tetragonal ZnZr8N4 (I4/m, #87) by r²SCAN → mean atomic volume 16 Å³ per atom
orthorhombic Ca2Ga2S5 (Pbca, #61) by r²SCAN → mean atomic volume 22 Å³ per atom
TlTiO(AsO4) (Pna21) by HSE → mean atomic volume 15 Å³ per atom
hexagonal ZrBiH (P-6m2, #187) by optB86b-vdW → mean atomic volume 17 Å³ per atom
monoclinic MgNiSi2O6 (C2/c, #15) by r2SCAN+U → mean atomic volume 10 Å³ per atom
monoclinic Ag2MgGeSe4 (Pc, #7) by r2SCANh → mean atomic volume 26 Å³ per atom
orthorhombic BiGe2Te4 (Cmcm, #63) by r2SCAN+rVV10 → mean atomic volume 29 Å³ per atom
cubic Nd3Cu3Sb4 (I-43d, #220) by HSEsol → mean atomic volume 22 Å³ per atom
rhombohedral Bi2InTe4 (R-3m, #166) by optB86b-vdW → mean atomic volume 33 Å³ per atom
tetragonal BaAgTeF (P4/nmm, #129) by r2SCAN+rVV10 → mean atomic volume 25 Å³ per atom
NdNiO3 (Pnma) by r²SCAN → mean atomic volume 11 Å³ per atom [experiment: volume 11.04 Å³/atom (diffraction)]
monoclinic Gd2HgO4 (C2/m, #12) by r²SCAN → mean atomic volume 15 Å³ per atom
orthorhombic silicon(II) sulfide (SiS) (Cmc2_1, #36) by r2SCAN+D4 → mean atomic volume 22 Å³ per atom
orthorhombic CsErZnTe3 (Cmcm, #63) by r²SCAN → mean atomic volume 36 Å³ per atom [experiment: volume 35.01 Å³/atom (153 K, diffraction)]
cubic Laves phase GdCo2 by r²SCAN → mean atomic volume 16 Å³ per atom
hexagonal Ba3BiBO3 (P6_3/mmc, #194) by r2SCAN+rVV10 → mean atomic volume 25 Å³ per atom
monoclinic HgCd2Te3 (Cc, #9) by r2SCAN+rVV10 → mean atomic volume 35 Å³ per atom
NdAl3(BO3)4 (R32) by r2SCANh → mean atomic volume 9 Å³ per atom
beta-V2N (P-31m) by r²SCAN → mean atomic volume 10 Å³ per atom
monoclinic SrSc2F8 (C2/m, #12) by r²SCAN → mean atomic volume 12 Å³ per atom
L21 Ni2TaAl by r²SCAN → mean atomic volume 13 Å³ per atom
Sr2SnSe4 (Ama2) by r2SCAN+rVV10 → mean atomic volume 30 Å³ per atom
orthorhombic LaBS3 (Pna2_1, #33) by r²SCAN → mean atomic volume 21 Å³ per atom
hexagonal Pb5V3O12 (P6_3/m, #176) by r²SCAN → mean atomic volume 16 Å³ per atom
monoclinic Cu2SiTe3 (Cc, #9) by HSE → mean atomic volume 26 Å³ per atom
antifluorite diberyllium carbide by r2SCAN+rVV10 → mean atomic volume 7 Å³ per atom [experiment: volume 6.77 Å³/atom (diffraction)]
hexagonal Th7Ni3 (P6_3mc, #186) by r²SCAN → mean atomic volume 26 Å³ per atom [experiment: volume 26.23 Å³/atom (diffraction)]
YSCl (Pmmn) by r2SCAN+rVV10 → mean atomic volume 26 Å³ per atom
tetragonal AgCuCdSnSe4 (I-4, #82) by r2SCAN+rVV10 → mean atomic volume 26 Å³ per atom
Cu2ZnSiSe2S2 (C2) by r2SCAN+rVV10 → mean atomic volume 19 Å³ per atom
trigonal CaBe2P2 (P-3m1, #164) by r2SCAN+rVV10 → mean atomic volume 16 Å³ per atom
smirnite (Bi2O2(TeO3)) by r2SCANh → mean atomic volume 17 Å³ per atom [experiment: volume 16.48 Å³/atom (diffraction)]